Simulation summary

According to r2SCAN+D4, the (010) surface of Si2N2O in Cmc21 (11.1 Å film) (remark: doubtful: it includes the strain energy of another functional's geometry) has a surface energy γ of 2.42 J m⁻².
At the DFT-PBEsol level, the (10-10) surface plane of TaN in P-62m (t_film = 16.5 Å) shows a surface energy γ of 2.97 J m⁻².
At the PBE+D3 level, zincblende CdS shows a G_VRH of 16.65 GPa, an isotropic Young's modulus in the Voigt–Reuss–Hill (VRH) scheme of 45.71 GPa, a C11 of 71.66 GPa, a C12 of 53.99 GPa, a C44 of 25.41 GPa and an isotropic Poisson ratio (VRH) of 0.373. Experiment gives CdS (P63mc) a Poisson's ratio of 0.364 (isotropic average of measured elastic constants). Experiment gives CdS (hexagonal, P63mc) a shear modulus of 15 GPa (293 K, polycrystal average from single-crystal data) and a Young's modulus of 42 GPa (293 K, polycrystal average from single-crystal data).
According to DFT-PBEsol, a neutral Co_Ir center in NiCoIrSi6 in Imm2 (36-site supercell) has an average nearest-neighbor outward relaxation at the defect site of -0.111 angstrom and a maximum atomic displacement in the host lattice of 0.128 angstrom.
According to PBE+D3(BJ), the (001) surface of KSbS2 in C2/c (8.9 Å film) has an E_vac − E_CBM of 3.29 eV.
According to PET-OMAD-S (machine-learned potential), Al3Ga2P4As in R3m has a formation energy of -0.48 eV per atom.
According to DFT-PBE, the (010) surface plane of monoclinic HfO2 in P21/c (t_film = 10.4 Å) has an E_vac − E_CBM of 1.70 eV. In the lab, HfO2 (phase not stated) shows an electron affinity of 2.5 eV.
At the DFT-PBEsol level, Pd4Te3SeS4 in P1 shows a ρ_calc of 6.333 g/cm^3, a mean distance to the closest neighbouring atom of 2.358 angstrom, an a of 5.715 angstrom, a unit-cell edge length b of 5.883 angstrom, a cell parameter along the c axis of 8.161 angstrom and an average distance from Se to its 3 nearest neighbors of 2.403 angstrom.